PBEsol predicts that Pt3Sn2 in Cmcm (compare: mixture) has a volume in PBEsol of 18.61 Å³ per atom and a formation energy in PBEsol of -0.470 eV per atom.
PBEsol gives Al$_6$Pd$_2$Pt in P$\bar{3}$m1 (compare: elements) a volume in PBEsol of 17.03 Å³ per atom and a formation energy in PBEsol of -0.696 eV per atom.
PBEsol gives Ni$_9$PPa$_2$ in Immm (compare: mixture) a volume in PBEsol of 12.85 Å³ per atom and a formation energy in PBEsol of -0.545 eV per atom.
PBEsol gives Br$_3$LuTb in C2/m (compare: mixture) (remark: 4f levels left out) a volume in PBEsol of 28.49 Å³ per atom and a formation energy in PBEsol of -1.471 eV per atom.
PBEsol predicts that Cu$_3$Sb in P6$_3$/mmc (compare: elements) has a volume in PBEsol of 14.27 Å³ per atom and a formation energy in PBEsol of 0.061 eV per atom. Experimentally, Cu3Sb (phase not stated) has a formation enthalpy of -2.5 kcal/mol (298 K).
PBEsol predicts that Hg$_3$Rh$_8$Sc$_6$ in P4/mmm (compare: mixture) has a volume in PBEsol of 16.83 Å³ per atom and a formation energy in PBEsol of -0.727 eV per atom.
PBEsol gives α-C$_2$Y (compare: mixture) a volume in PBEsol of 13.46 Å³ per atom and a formation energy in PBEsol of -0.219 eV per atom. In experiments on it, the volume is 13.95 Å³/atom (diffraction) and the formation enthalpy is -26 kcal/mol (298.15 K).
PBEsol gives Si$_2$Y$_3$ in R$\bar{3}$ (compare: mixture) a volume in PBEsol of 23.63 Å³ per atom and a formation energy in PBEsol of -0.736 eV per atom.
PBEsol predicts that Au$_3$Ba$_{10}$I$_{17}$ in P2$_1$/m (compare: mixture) has a volume in PBEsol of 38.88 Å³ per atom and a formation energy in PBEsol of -1.614 eV per atom.
PBEsol gives CsNb$_2$O$_4$ in Pmm2 (compare: mixture) a volume in PBEsol of 15.78 Å³ per atom, a formation energy in PBEsol of -2.460 eV per atom and a largest moment on an atom in PBEsol of 0.00 μB.
PBEsol predicts that O$_2$Sr in I4/mmm (compare: structure) has a volume in PBEsol of 13.61 Å³ per atom and a formation energy in PBEsol of -1.974 eV per atom. Experiment gives it a volume of 13.76 Å³/atom (diffraction) and a formation enthalpy of -633.4 kJ/mol (298 K).
PBEsol gives C$_9$GeSi$_8$ in P3m1 (compare: mixture) a volume in PBEsol of 10.50 Å³ per atom and a formation energy in PBEsol of -0.184 eV per atom.